DFT results

r2SCAN+rVV10 run on BaBr2Cl (#12) finished: pressure dependence of the mean index of refraction d⟨n⟩/dP = 38.75 10⁻³ per GPa, largest longitudinal-mode acousto-optic figure of merit = 163.62 10⁻¹⁵ s³/kg, largest Brillouin scattering figure of merit n⁷p²/ρv = 3347 10⁻⁹ m² s/kg
GGA-PBEsol run on RhSr2LiH6 (#123) finished: crystallographic density Dx = 4.53 g/cm^3, electronic density of states at the Fermi level N(EF) = 0.09 per eV per atom
r²SCAN run on Fe2LaP2 (#139) finished: magnetization M = 0.0 μB/atom
r2SCAN+rVV10 run on AlBe4AsSe4 (#82) finished: crystallographic density Dx = 4.14 g/cm^3, energy above the convex hull of competing phases = 93 meV atom⁻¹, E_coh per atom = 4.10 eV per atom
r²SCAN run on alpha-LiFeO2-type InLiO2 (remark: without LO-TO splitting) finished: ω_max(Γ) = 562 cm-1
HSE run on vacancy-ordered double perovskite Rb2TeCl6 (#225) finished: calculated band gap = 3.2 eV; vs lab value: optical gap 2.38 eV (300 K, diffuse reflectance)
r²SCAN run on InPd3 (#123) finished: r2SCAN resistivity of a square wire of width 8 nm at 300 K = 30.2 μΩ·cm
r²SCAN run on PtPdMg6 (#187) finished: magnetization M = 0.0 μB/atom
r2SCAN+rVV10 run on CdYCsTe3 (#63) finished: calculated band gap = 1.9 eV
r2SCAN+rVV10, from the optical spectrum run on AcSbTe3S (#129) finished: Drude plasma energy ħω_p = 7.21 eV
r2SCAN+rVV10 run on Ba3H2Cl4 (P21/m) finished: crystallographic density Dx = 3.81 g/cm^3, E_coh per atom = 4.02 eV per atom
r²SCAN run on CoLi3N2 (#115) finished: largest local moment = 2.25 μ_B, net magnetization = 0.00 T, modulus of the electron spin polarization P(EF) = 0.0 %, energy advantage of parallel spin alignment over the best alternative arrangement = -300 meV per magnetic atom
r²SCAN run on CaAl2Se4 (Fddd) finished: mean atomic volume = 25 Å3/atom
r²SCAN run on LuLiO2 (#166) finished: ε∞ = 3.69, lowest optical phonon frequency = 92 cm-1, wavenumber of the highest vibrational mode at the Brillouin zone center with TO–LO splitting = 590 cm-1, in-phase vibration frequency of Li and its periodic replicas = 280 cm-1
r²SCAN run on Zn2GeSe4 (#82) finished: formation energy = -0.6 eV per atom
DD-RSH-CAM with spin-orbit coupling run on Ga3Na3S4 (#12) finished: calculated smallest vertical gap relative to the band gap Eg, both from DD-RSH-CAM = 0.04 eV
HSE run on CsAlTe2 (C2/c) finished: calculated direct gap Eg^dir = 3.08 eV
r²SCAN run on WAg2O4 (#1) finished: mean atomic volume = 15 Å3/atom
HSE run on Pd3Tl2S4 (#69) finished: calculated band gap = 1.3 eV
r2SCAN, from the Fermi surface run on Hf4H3 (R-3m) finished: average plasma frequency ωp = 3.37 eV
r2SCAN+rVV10 run on Bi3RbO4Cl2 (#123) finished: formation energy = -1.6 eV per atom
r2SCAN+D4 run on Sb2OSeS (#12) finished: splitting between the spin-up and spin-down valence band maxima = 0.00 eV
HSE06+D3 run on MgSn2P2 (R-3m) finished: magnetization M = 0.0 μB/atom
r²SCAN run on MnCoLa2O6 (#12) finished: effective hole mass mh* along the direction of largest mass = 9.90 m_e, energy separation to the next band at the valence band maximum = 0.51 eV, minimum energy separation to the next conduction band for states near the CBM = 0.83 eV, minimum splitting between the top two valence bands near the VBM = 0.16 eV